Calculated properties

With PBEsol+SOC, we obtain for Bi1 O3 Ti1 (R3̄c) a density of electronic states g(E) within roughly 0.2 eV on either side of the Fermi level of 0.481 states/eV per atom.
With vdW-DF2, we obtain for Ag1 Ba1 Ga3 (I4̄m2) a density of electronic states g(E) within roughly 0.2 eV on either side of the Fermi level of 0.548 states/eV per atom.
Calculations on Ge1 Si4 W5 (P4/mmm) with r2SCAN+rVV10+SOC (remark: doubtful) yield a density of electronic states g(E) within roughly 0.2 eV on either side of the Fermi level of 0.823 states/eV per atom.
With LDA, we obtain for C40 TaGe₂ (at 20 GPa) a density of electronic states g(E) within roughly 0.2 eV on either side of the Fermi level of 0.355 states/eV per atom.
Calculations on Al3 In1 Sb4 (I4/mmm) with AM05 yield a density of electronic states g(E) within roughly 0.2 eV on either side of the Fermi level of 0.545 states/eV per atom.
With vdW-DF3-opt2, we obtain for Ba1 Cu1 Ga2 (R3̄m) a density of electronic states g(E) within roughly 0.2 eV on either side of the Fermi level of 0.736 states/eV per atom and a Fermi-surface average of v_F of 4.655 10⁵ m/s.
Calculations on Ge1 Sn1 (R3̄m) with r2SCAN yield a density of electronic states g(E) within roughly 0.2 eV on either side of the Fermi level of 0.137 states/eV per atom.
Calculations on CaLaAg2As2 (P-3m1) (on the lattice of CaLaPd2As2) with HSE06 yield a density of electronic states g(E) within roughly 0.2 eV on either side of the Fermi level of 0.270 states/eV per atom.
Calculations on AuCu2AsTe4 (I-42m) (on the lattice of AgCu2AsTe4) with r2SCAN yield a density of electronic states g(E) within roughly 0.2 eV on either side of the Fermi level of 0.291 states/eV per atom.
Experiment gives Pd (Fm-3m) a shear modulus of 50 GPa, a Young's modulus of 121 GPa (fcc, 293 K, dynamic), a C11 of 226.51 GPa (single crystal, 220 K) and a C12 of 176.1 GPa (0 K, low-temperature limit). Calculations on Pd (Fm-3m) with r2SCAN yield a density of electronic states g(E) within roughly 0.2 eV on either side of the Fermi level of 2.162 states/eV per atom, a Fermi-surface average of v_F of 2.928 10⁵ m/s, a Hill-averaged shear modulus G_H of 41.34 GPa, an aggregate Young's modulus Y (VRH) of 115.5 GPa, a C11 of 215.3 GPa and a C12 of 171.1 GPa.
Calculations on Ir1 Ti5 (P4/mmm) with vdW-DF3-opt2 yield a density of electronic states g(E) within roughly 0.2 eV on either side of the Fermi level of 1.264 states/eV per atom.
Calculations on La1 Ni1 O3 (Imma) (+0.75% shear strain between [010] and [001]) with r2SCAN yield a density of electronic states g(E) within roughly 0.2 eV on either side of the Fermi level of 0.288 states/eV per atom, a strain energy E_s of 0.181 meV/atom and a shear stress τ of 0.695 GPa.
Calculations on Ag1 Co2 Hf1 (P4/mmm) (on the lattice of HfCo2Cu) with r2SCAN+rVV10 yield a density of electronic states g(E) within roughly 0.2 eV on either side of the Fermi level of 0.352 states/eV per atom, a Fermi-surface average of v_F of 3.446 10⁵ m/s, a spin polarisation in the vicinity of the Fermi level of -86.38 % and a largest single-site spin moment (m_max) of 0.689 μB.
Calculations on Al2 Cu1 V1 (P4/mmm) with PBEsol yield a density of electronic states g(E) within roughly 0.2 eV on either side of the Fermi level of 0.409 states/eV per atom, a Fermi-surface average of v_F of 3.765 10⁵ m/s, a Hill-averaged shear modulus G_H of 90.30 GPa, an aggregate Young's modulus Y (VRH) of 224.2 GPa, a C11 of 245.3 GPa and a C12 of 89.84 GPa.
Calculations on Ag1 Au1 Pd2 Si4 Sr2 (C222) with r2SCAN+rVV10 yield a density of electronic states g(E) within roughly 0.2 eV on either side of the Fermi level of 0.383 states/eV per atom.
Calculations on orthorhombic VIr (+2.4% uniaxial strain along [010], other dimensions held) with AM05 yield a density of electronic states g(E) within roughly 0.2 eV on either side of the Fermi level of 0.734 states/eV per atom and a Fermi-surface average of v_F of 2.484 10⁵ m/s.
Calculations on Al2 Au3 Pd1 Zr2 (P3m1) with HISS yield a density of electronic states g(E) within roughly 0.2 eV on either side of the Fermi level of 0.334 states/eV per atom.
With PBEsol, we obtain for Zr2VAl3 (R-3m) a density of electronic states g(E) within roughly 0.2 eV on either side of the Fermi level of 1.010 states/eV per atom, a spin polarisation in the vicinity of the Fermi level of -2.03 %, a Hill-averaged shear modulus G_H of 84.53 GPa, an aggregate Young's modulus Y (VRH) of 207.7 GPa, a C11 of 231.9 GPa and a C12 of 67.59 GPa.
With BLYP, we obtain for Hf1 Ir1 Mg1 Zn1 (F4̄3m) a density of electronic states g(E) within roughly 0.2 eV on either side of the Fermi level of 0.575 states/eV per atom and a Fermi-surface average of v_F of 4.881 10⁵ m/s.
Calculations on V5Ir (Cmmm) with LDA (VWN) yield a density of electronic states g(E) within roughly 0.2 eV on either side of the Fermi level of 0.796 states/eV per atom.
With r2SCAN, we obtain for Rh1 Si3 Sr1 (I4mm) a density of electronic states g(E) within roughly 0.2 eV on either side of the Fermi level of 0.354 states/eV per atom, an orientationally averaged unscreened plasma frequency of 4.292 eV, a Drude ħω_p (ab-plane component) of 4.154 eV, a c-axis Drude plasma frequency of 4.555 eV, a direction-averaged ρλ of 17.56 10⁻¹⁶ Ω m² and a bulk resistivity × MFP, basal plane of 18.57 10⁻¹⁶ Ω m².
With HSE06, we obtain for Hf2 O1 Ti2 (P4/mmm) (on the lattice of Hf2Zr2O) a density of electronic states g(E) within roughly 0.2 eV on either side of the Fermi level of 0.496 states/eV per atom.
With LDA (VWN), we obtain for Sc3C2 (R-3m) (on the lattice of Sc3N2) a density of electronic states g(E) within roughly 0.2 eV on either side of the Fermi level of 0.511 states/eV per atom.
Calculations on Al4 Rh1 Ru3 (Cmmm) with HSE06 yield a density of electronic states g(E) within roughly 0.2 eV on either side of the Fermi level of 0.319 states/eV per atom.
With PBEsol, we obtain for CaCo3B (Pm-3m) a density of electronic states g(E) within roughly 0.2 eV on either side of the Fermi level of 1.165 states/eV per atom, a spin polarisation in the vicinity of the Fermi level of -84.63 %, a Hill-averaged shear modulus G_H of 71.43 GPa, an aggregate Young's modulus Y (VRH) of 185.8 GPa, a largest single-site spin moment (m_max) of 0.727 μB and a Poisson's ratio (Voigt–Reuss–Hill average) of 0.300.
Calculations on Cl3 Pu1 (P6₃/m) (+4.5% biaxial strain in the (0001) plane) with PBEsol+SOC (remark: doubtful) yield a density of electronic states g(E) within roughly 0.2 eV on either side of the Fermi level of 2.054 states/eV per atom.
With PBEsol, we obtain for Ca1 Ga3 Zn1 (I4̄m2) a density of electronic states g(E) within roughly 0.2 eV on either side of the Fermi level of 0.199 states/eV per atom, a Hill-averaged shear modulus G_H of 39.09 GPa, an aggregate Young's modulus Y (VRH) of 97.31 GPa, a C11 of 103.3 GPa, a C12 of 38.64 GPa and a C13 of 36.65 GPa.
With PBEsol, we obtain for Co2 Hf1 Si2 (I4/mmm) (+3.6% shear strain between [100] and [001]) a density of electronic states g(E) within roughly 0.2 eV on either side of the Fermi level of 0.507 states/eV per atom, a strain energy E_s of 6.353 meV/atom and a shear stress τ of 4.354 GPa.
With PBEsol, we obtain for Ga1 Ge1 Sc1 Zn1 (Pmmm) a density of electronic states g(E) within roughly 0.2 eV on either side of the Fermi level of 0.407 states/eV per atom, a Fermi-surface average of v_F of 6.484 10⁵ m/s, a Hill-averaged shear modulus G_H of 41.41 GPa, an aggregate Young's modulus Y (VRH) of 107.4 GPa, an orientationally averaged unscreened plasma frequency of 6.746 eV and a direction-averaged ρλ of 9.301 10⁻¹⁶ Ω m².
With r2SCAN, we obtain for Ag2 V1 (P6/mmm) (remark: not the ground state; doubtful) a density of electronic states g(E) within roughly 0.2 eV on either side of the Fermi level of 0.588 states/eV per atom, a Fermi-surface average of v_F of 2.843 10⁵ m/s, an orientationally averaged unscreened plasma frequency of 3.179 eV, a Drude ħω_p (ab-plane component) of 1.866 eV, a c-axis Drude plasma frequency of 4.832 eV and a direction-averaged ρλ of 20.13 10⁻¹⁶ Ω m².
Calculations on Lu1 Mo5 (P4/mmm) (+0.5% uniaxial strain along [100]) with HSE06 yield a density of electronic states g(E) within roughly 0.2 eV on either side of the Fermi level of 0.622 states/eV per atom, a strain energy E_s of 0.399 meV/atom and a uniaxial tensile stress (negative in compression) of 1.569 GPa.
With PBEsol, we obtain for La1 Mg3 (P6₃/mmc) a density of electronic states g(E) within roughly 0.2 eV on either side of the Fermi level of 0.929 states/eV per atom.